Within EAM (force field), B2 PdAl ((001) plane strained biaxially by +2.4%) (remark: without LO-TO splitting) is found to have a highest phonon wavenumber at q = 0 (without LO–TO splitting) of 245 cm-1.

Within PET-OMat-S (machine-learned potential), TaCo2 in Cmmm is found to have a lowest Γ-point phonon frequency excluding acoustic modes (imaginary reported as negative) of 91.34 cm-1.

Within r²SCAN, InMnSn in P4/nmm is found to have a ρ_calc of 7.200 g cm⁻³, an average nearest-neighbour interatomic distance of 2.870 Å, an a-axis length of 4.519 Å, a unit-cell parameter c of 6.516 Å and a mean distance between the indium site and the 9 closest atoms of 3.047 Å.

Within LDA, PtSe in P4_2/mmc is found to have a mean atomic volume of 20.8 Å³ per atom.

Within evGW0@r2SCAN, AlSb in P42/mnm (on the lattice of GaSb) is found to have a calculated band gap of 1.52 eV. Experiment gives unstrained AlSb (F-43m) a band gap of 1.58 eV (indirect).

Cs2Hg3Hf2S8 in P-1 was studied in HSE12s (remark: doubtful), where its m_h* (harmonic average over directions) equals 1.725 m0.

Be2ZnSSe2 in Cmc2_1 was studied in vdW-DF3-opt2, where its mean atomic volume equals 17.8 Å³ per atom.

Sn2Ge3S2Se3 in R3m (P = 0.5 GPa) was studied in PBEsol, where its lowest Γ-point phonon frequency excluding acoustic modes (imaginary reported as negative) equals 14.75 cm-1.

CdSiBr6 in R-3 was studied in GW (G0W0@r2SCAN), where its calculated band gap equals 2.85 eV.

Cs3RbCu2P2 in Pm was studied in PET-MAD-S 1.6 (machine-learned potential), where its VRH shear modulus G equals 12.89 GPa, its aggregate Young's modulus Y (VRH) equals 32.94 GPa, its ν_VRH equals 0.278, its longitudinal wave velocity of the polycrystalline aggregate equals 3.087 km/s, its shear sound speed (polycrystalline) equals 1.713 km/s and its elastic Debye temperature θ_D equals 179.3 K.

Within AK13, CsKAuP in P2_1/m (remark: doubtful) is found to have a m_h* (harmonic average over directions) of 3.063 m0.

Sr2AuBiO6 in C2/m was studied in PBEsol (remark: without LO-TO splitting), where its highest phonon wavenumber at q = 0 (without LO–TO splitting) equals 663 cm-1.

CuInS2 in C2/m was studied in r2SCAN+D3(BJ), where its mean atomic volume equals 22.4 Å³ per atom. Measurements on CuInS2 (I-42d) find a volume of 21.04 Å³/atom (diffraction).

Within HSEsol, Li2Ca2BrCl5 in P1 is found to have a calculated band gap of 6.58 eV.

Li2MgHgAs2 in P-4m2 was studied in PBEsol, where its K_0 equals 50 GPa.

Within HISS, zinc silicon nitride (ZnSiN2) in I-42d ((110) plane strained biaxially by -1%) (remark: without LO-TO splitting) is found to have a highest phonon wavenumber at q = 0 (without LO–TO splitting) of 946 cm-1.